Calculated properties

H1 Li1 (Fm-3m) by r2SCAN meta-GGA (remark: of the electrons alone, at long wavelengths) -> refractive index (RI) 1.96; vs observed: refractive index 1.9 (prism indices at 436-589 nm extrapolated to infinite wavelength)
cubic diamond (C), based on the r2SCAN crystal structure by r²SCAN with independent particles and G0W0's gap, at 589 nm -> refractive index (RI) 2.28, optical anisotropy Δn 0.000; vs observed: refractive index 2.419 (diamond, at 589 nm, yellow light); C (graphite, P63/mmc): size of the birefringence 0.5 (single crystal)
perovskite KZnF3 (Pm-3m), on the r2SCAN structure by DFT (PBEsol) (remark: on the structure from r²SCAN, of the electrons alone, at long wavelengths) -> refractive index (RI) 1.56, optical anisotropy Δn 0.000; vs observed: refractive index 1.53 (at 589 nm)
rock salt RbCl (Fm-3m), geometry: r2SCAN-rVV10 by r²SCAN+rVV10 with independent particles and r²SCAN+rVV10's gap, at long wavelengths -> refractive index (RI) 1.58, optical anisotropy Δn 0.000; vs observed: refractive index 1.493 (cubic, at 589 nm, 298 K)
Br2 Co1 (P-3m1) by B3LYP (remark: it relaxed far from the starting structure; of the electrons alone, at long wavelengths) -> refractive index (RI) 1.68, optical anisotropy Δn 0.414
hexagonal perovskite Ba5Ta4O15 by B3LYP (remark: of the electrons alone, at long wavelengths) -> refractive index (RI) 2.03, optical anisotropy Δn 0.106
orthorhombic CuGeO3 by HSEsol (remark: of the electrons alone, at long wavelengths) -> refractive index (RI) 1.84, optical anisotropy Δn 0.170
K1 O3 Ta1 (Pm-3m) by DFT-LDA (remark: of the electrons alone, at long wavelengths) -> refractive index (RI) 2.33, optical anisotropy Δn 0.000; vs observed: refractive index 2.24 (cubic perovskite, single crystal, paraelectric phase)
8H hexagonal perovskite LiBa4Ta3O12 by BLYP (remark: of the electrons alone, at long wavelengths) -> refractive index (RI) 2.12, optical anisotropy Δn 0.0744
Bi3FeMo2O12 (C2/c) by revPBE+D3 (remark: D3 may have made this false; of the electrons alone, at long wavelengths) -> refractive index (RI) 2.50, optical anisotropy Δn 0.174
γ(H)-Bi2MoO6 by revPBE+D3 (remark: D3 may have made this false; of the electrons alone, at long wavelengths) -> refractive index (RI) 2.37, optical anisotropy Δn 0.0437
chalcopyrite ZnSiP2, based on the r2SCAN crystal structure by r²SCAN with independent particles and G0W0's gap, at long wavelengths -> refractive index (RI) 2.97, optical anisotropy Δn 0.00999; vs observed: refractive index 3.31 (at 600 nm, in the basal plane, 300 K), size of the birefringence 0.007 (at 2066 nm, 300 K)